| Compound | Space group | Method | Atomic volume [A^3/atom] | experiment |
|---|---|---|---|---|
| Rb3KMg2F9 | P-3m1 | r2SCAN | 15.9 | - |
| HoCuSi | P63/mmc, No. 194 | r2SCAN | 18.2 | volume = 18.17 Å³/atom (diffraction) |
| Ag2GeSiS4 | Pmn21, No. 31 | r2SCAN | 21.8 | - |
| Ba2Ni2Sb2N | C2/m, No. 12 | r2SCAN | 24.1 | - |